compound & symmetry & system & functional & average volume per atom [Å³/atom] & experiment \\
\hline
Li2O & Fm-3m & +0.8% biaxial strain in the (110) plane & DFT-r2SCAN & 8.1 & unstrained Li2O (Fm-3m): volume 8.19 Å³/atom (diffraction) \\
hafnium zirconium lead oxide (HfZr$_2$PbO$_8$) & I$\bar{4}$2m, No. 121 & at 7.5 GPa & r2SCAN+rVV10 & 11.2 & - \\